With GGA-PBEsol, we obtain for RbCsAg3AuAs2 in Cm, monoclinic (on the lattice of RbCsAg3AuP2) (remark: without LO-TO splitting) a highest zone-center phonon of 371 cm⁻¹.
With GGA-PBEsol, we obtain for α-Ga2O3 in R-3c, rhombohedral (+1% biaxial strain in the (10-10) plane) (remark: without LO-TO splitting) a highest zone-center phonon of 659 cm⁻¹. When Ga2O3 (corundum, R-3c) is measured, the highest zone-centre phonon is 686.7 cm⁻¹ (film, Raman scattering).
Calculations on MoPt in P4/mmm, tetragonal with PET-OMAD-S (machine-learned potential) (remark: without LO-TO splitting) yield a highest zone-center phonon of 186 cm⁻¹.
With r²SCAN, we obtain for MgCdSn2P4 in I-4, tetragonal (remark: without LO-TO splitting) a highest zone-center phonon of 363 cm⁻¹.
Calculations on HfW2N2 in Immm, orthorhombic with PET-MAD-S 1.6 (machine-learned potential) (remark: without LO-TO splitting) yield a highest zone-center phonon of 545 cm⁻¹.
Calculations on CsOsF6 in R-3m, rhombohedral with MACE-MPA-0 (machine-learned potential) (remark: without LO-TO splitting) yield a highest zone-center phonon of 637 cm⁻¹.
With rVV10, we obtain for MoN2F4 in P-1 (+1.6% uniaxial strain along [100], other dimensions held) (remark: without LO-TO splitting) a highest zone-center phonon of 2319 cm⁻¹.
Calculations on 1T-VSe2 in P-3m1 (+3% shear strain between [1-100] and [11-20]) with rVV10 (remark: without LO-TO splitting) yield a highest zone-center phonon of 308 cm⁻¹.
Calculations on Nb8Ag in I4/mmm, tetragonal with GGA-PBEsol (remark: without LO-TO splitting) yield a highest zone-center phonon of 227 cm⁻¹.
Calculations on CdZn2STe2 in I-4m2, tetragonal (+3% uniaxial strain along [001]) with HSE (remark: without LO-TO splitting) yield a highest zone-center phonon of 257 cm⁻¹.
With r²SCAN, we obtain for Cu3Au-type Pd3Sn (-0.75% biaxial strain in the (111) plane) (remark: without LO-TO splitting) a highest zone-center phonon of 207 cm⁻¹.
Calculations on CdRhNiSn in F-43m, cubic with r²SCAN (remark: without LO-TO splitting) yield a highest zone-center phonon of 179 cm⁻¹.
Calculations on Ti2Co in I4/mcm, tetragonal with r²SCAN (remark: without LO-TO splitting) yield a highest zone-center phonon of 295 cm⁻¹.
With MACE-MPA-0 (machine-learned potential), we obtain for WH in P63/mmc, hexagonal (remark: without LO-TO splitting) a highest zone-center phonon of 1220 cm⁻¹.
Calculations on RbCl2F in P4/mmm, tetragonal (-0.5% uniaxial strain along [100]) with HSE (remark: without LO-TO splitting) yield a highest zone-center phonon of 497 cm⁻¹.
Calculations on NaTaF6 in Fm-3m with r²SCAN (remark: without LO-TO splitting) yield a highest zone-center phonon of 705 cm⁻¹.
With r²SCAN, we obtain for AuSn in P-6m2 (remark: without LO-TO splitting) a highest zone-center phonon of 112 cm⁻¹.
With HSE, we obtain for MoWB in Cmcm (remark: without LO-TO splitting) a highest zone-center phonon of 671 cm⁻¹.
Calculations on Zr2NbVN4 in Pmm2, orthorhombic with PET-OMat-S (machine-learned potential) (remark: without LO-TO splitting) yield a highest zone-center phonon of 665 cm⁻¹.
With r2SCAN+D3(BJ), we obtain for MgHg2Cl6 in C2/m, monoclinic (remark: without LO-TO splitting) a highest zone-center phonon of 292 cm⁻¹.
Calculations on Cu2Al3 in P-3m1, trigonal (+3.6% shear strain between [11-20] and [0001]) with r²SCAN (remark: without LO-TO splitting) yield a highest zone-center phonon of 361 cm⁻¹.
Calculations on Sr2Au3Ge in R-3m, rhombohedral (-0.75% biaxial strain in the (0001) plane) with HISS (remark: without LO-TO splitting) yield a highest zone-center phonon of 150 cm⁻¹.
Calculations on WZnAl2 in I-4m2, tetragonal (+2% biaxial strain in the (001) plane) with SOGGA (remark: without LO-TO splitting) yield a highest zone-center phonon of 338 cm⁻¹.
With GGA-PBEsol, we obtain for CdBeZn2O4 in I-42m (remark: without LO-TO splitting) a highest zone-center phonon of 676 cm⁻¹.